DFT results

We ran DFT-PBEsol on chalcopyrite In₀.₅Ga₀.₅P [I4̄2d, no. 122] (+3% biaxial strain parallel to (001)) and found that its calculated band-gap energy is 0.72 eV. Measurements on unstrained In0.5Ga0.5P (alloy, F-43m) find a band gap of 1.98 eV. We ran DFT (LDA) on ordered Zr₀.₅Ti₀.₅N [P6̄m2, no. 187] (-0.75% biaxial strain parallel to (0001)) and found that its atomic volume is 10.2 Å³/atom. When cesium lead tin iodide (Cs₂PbSnI₆) [Pmc2₁, no. 26] is calculated with PW91 (remark: doubtful: it includes the strain energy of another functional's geometry), the formation enthalpy is -1.12 eV atom⁻¹. We ran DFT (LDA) on barium strontium hafnium sulfide (BaSrHf₂S₆) [P6̄m2, no. 187] (remark: doubtful: it includes the strain energy of another functional's geometry) and found that its formation enthalpy is -1.88 eV atom⁻¹. We ran DFT-PBE on WTaAl4 [Imma] and found that its calculated band-gap energy is 0.00 eV. We ran SevenNet-l3i5+D3(BJ) (machine-learned potential) on S [P3₁21, no. 152] (under 1.5 GPa) and found that its lowest zone-center optical phonon frequency (negative if imaginary) is 107.7 cm⁻¹. When Ta2NbWC4 [R3m] is calculated with PET-MAD-S 1.6 (machine-learned potential), the lowest zone-center optical phonon frequency (negative if imaginary) is 65.12 cm⁻¹. We ran PBE+D3(BJ) on BPO4 [I222] (-1.5% uniaxial strain along [100]) and found that its longest B–neighbour distance in the first coordination sphere is 1.501 Å and its average Poisson strain is 0.248 %. We ran BLYP on lanthanum nickel zinc sulfide (La₂NiZnS₆) [R3̄, no. 148] (under 4 GPa) and found that its DOS at the Fermi level is 0.403 states/eV per atom. When WZrS₃Se [P3m1, no. 156] (-2.4% biaxial strain parallel to (0001)) is calculated with GFN1-xTB (tight binding) (remark: doubtful: it relaxed to a cell whose proportions differ from the given one's by over 8%), the strain-induced change in total energy is 13.72 meV/atom and the direction-averaged in-plane stress σip (positive for tension) is -4.929 GPa. We ran DFT-PBEsol on cobalt nickel silicide (CoNiSi₄) [R3̄m, no. 166] (+1% biaxial strain parallel to (0001)) and found that its unit-cell parameter a is 3.807 Å, its lattice constant c is 18.37 Å, its theoretical density is 4.968 g cm⁻³, its mean nearest-neighbour distance is 2.296 Å, its shortest Si nearest-neighbour distance is 2.272 Å and its longest Si–neighbour distance in the first coordination sphere is 2.692 Å. We ran SevenNet-0 (machine-learned potential) on TiMo₂Si₂C₅ [R3m, no. 160] (remark: without LO-TO splitting) and found that its ω_max(Γ) is 803 cm⁻¹. When Ag5BiS4 [Cmc21] is calculated with TPSS, the calculated band-gap energy is 0.57 eV. We ran DFT (LDA) on cobalt platinum palladium silicide (Co₂PtPdSi₄) [Pm, no. 6] and found that its formation enthalpy is -0.68 eV atom⁻¹. We ran DFT-PBEsol on gamma-TiCu [P4/nmm] (-0.75% uniaxial strain along [110]) (remark: doubtful) and found that its uniaxial stress (tension positive) is -1.528 GPa. When ordered Sn₀.₄Ge₀.₆Te [C2/m, no. 12] (+1% biaxial strain parallel to (001)) is calculated with MACE-MPA-0 (machine-learned potential), the strain-induced change in total energy is 1.408 meV/atom and the direction-averaged in-plane stress σip (positive for tension) is 0.768 GPa. We ran DFT-PBEsol on silver hydride (AgH) [P6₃mc, no. 186] and found that its atomic volume is 10.8 Å³/atom. When Ti2MoVSi4 [Pmm2] (-1.5% biaxial strain in the (010) plane) is calculated with PET-OMAD-S (machine-learned potential), the strain-induced change in total energy is 4.867 meV/atom and the direction-averaged in-plane stress σip (positive for tension) is -4.030 GPa. When WSiC₂ [P3m1, no. 156] is calculated with PET-MAD-S 1.6 (machine-learned potential), the formation enthalpy is 0.13 eV atom⁻¹. We ran DFT-PBE on half-Heusler DyPtBi (+1% biaxial strain parallel to (001)) (remark: doubtful: the cells may be in different spin or electronic states, so their differences needn't come from the stated change) and found that its net spin moment is 1.60 μB/atom. When lithium manganese cobalt oxide (Li₄MnCo₃O₈) [R3̄m, no. 166] is calculated with DFT-PBE (remark: doubtful), the density of states N(E) averaged over approximately EF ± 0.4 eV is 0.266 states/eV per atom. When MgCdSe2 [P3m1] is calculated with DFT-PBEsol, the calculated band-gap energy is 1.17 eV. When potassium tantalum niobium oxide (K₂TaNbO₆) [Amm2, no. 38] (+0.75% biaxial strain parallel to (001)) is calculated with hybrid DFT (HSE06), the calculated minimum vertical band gap is 3.130 eV. We ran DFT-PBE on zirconium tin telluride (ZrSnTe₄) [P4̄m2, no. 115] and found that its formation enthalpy is -0.33 eV atom⁻¹. When Si is calculated with GW (G0W0@PBE), the calculated minimum vertical band gap is 3.180 eV. Measurements on Si (Fd-3m) find a smallest direct gap of 3.48 eV. We ran DFT-PBE on ordered AlP₀.₂As₀.₈ [R3m, no. 160] (+1% biaxial strain parallel to (0001)) and found that its strain-induced change in total energy is 2.171 meV/atom and its direction-averaged in-plane stress σip (positive for tension) is 1.530 GPa. When WCrP₂I₂ [P6̄m2, no. 187] is calculated with DFT (LDA), the density of states N(E) averaged over approximately EF ± 0.2 eV is 0.637 states/eV per atom. When BaSrTi2O6 [Pmm2] (+0.8% uniaxial strain along [001]) is calculated with hybrid DFT (HSE06), the calculated minimum vertical band gap is 3.662 eV. When BaSrTi2O6 (alloy, Pm-3m) is measured, the smallest direct gap is 3.96 eV (film, optical transmittance). When CsKGe₂Br₆ [Pm, no. 6] (under uniaxial strain of -2% in the [100] direction) is calculated with r2SCAN+D3(BJ), the calculated minimum vertical band gap is 3.484 eV. When strontium copper nickel arsenide (SrCuNiAs₂) [I4̄m2, no. 119] is calculated with DFT-PBE (remark: doubtful: it includes the strain energy of another functional's geometry), the formation enthalpy is -0.56 eV atom⁻¹. We ran PET-OMat-S (machine-learned potential) on Ta6NiZn [Pm-3] and found that its isotropic shear modulus μ (Hill approximation) is 81.34 GPa, its VRH Young's modulus is 211.9 GPa, its single-crystal elastic constant C11 is 359.3 GPa, its single-crystal elastic constant C12 is 88.43 GPa and its single-crystal elastic constant C44 is 57.08 GPa. We ran DFT (r2SCAN) on hafnium vanadium aluminum carbide (HfVAlC) [P6̄m2, no. 187] (P3m1 ordering, 0% unlike pairs) (remark: doubtful: it includes the strain energy of another functional's geometry) and found that its energy relative to the P3̄m1 ordering with 0% unlike pairs is 5.482 meV/atom.